ZnAs2 (P43212) by HSE06 => enthalpy of formation -0.22 eV per atom [expt.: ZnAs2 (P21/c): formation enthalpy = -73.61 kJ/mol, or -0.2543 eV/atom (emf of a molten-salt cell)]
rhombohedral nickel monosulfide by r2SCAN => highest magnetic moment on any atom 0.64 Bohr magnetons, magnetisation μ_0M 0.00 T, magnitude of the spin polarisation P at the Fermi energy 0.00 %, FM stabilisation energy against the most favourable competing order -7 meV per magnetic atom [expt.: NiS (B8, P63/mmc): ordered moment = 1.5 μB (for Ni, 0 K)]
orthorhombic BaSnS3 (Pnma, #62) by HSE06 => calculated min. direct gap 1.93 eV, calculated E_g^SOC 1.68 eV
monoclinic CaTi5O11(010) slab (P21/c, #14) by r2SCAN => γ_surf 1.07 J m⁻²
orthorhombic La2Al3Si (Pmm2, #25) by r2SCAN => modulus of rigidity 56 GPa, Young's modulus 133 GPa
Cu3As (Pmmn), (100) surface, slab: large by RPBE => DFT-RPBE adsorption energy E_ads of S -0.83 eV
tetragonal CaGaAlSe4(100) slab (P4/nbm, #125) by r2SCAN+rVV10 => γ_surf 0.35 J m⁻²
trigonal HgAs (P-3m1, #164) by r2SCAN+D4 => modulus of rigidity 12 GPa, Young's modulus 30 GPa
Nb3P (I-4) by r2SCAN => enthalpy of formation -0.70 eV per atom
wurtzite boron phosphide(10-10) slab by the study of adsorption in HSE06 (starting from r2SCAN+rVV10's structures) => E_ad of H using HSE06 -0.41 eV
tetragonal BaCdAsH (P4/nmm, #129) by HSE06+D3 => enthalpy of formation -0.77 eV per atom
Te2SeO7 (Pmn21), Ga on Te's site by r2SCAN+rVV10, against HSE06's band edges => energy separation between the deepest defect level and the nearest band edge 2.26 eV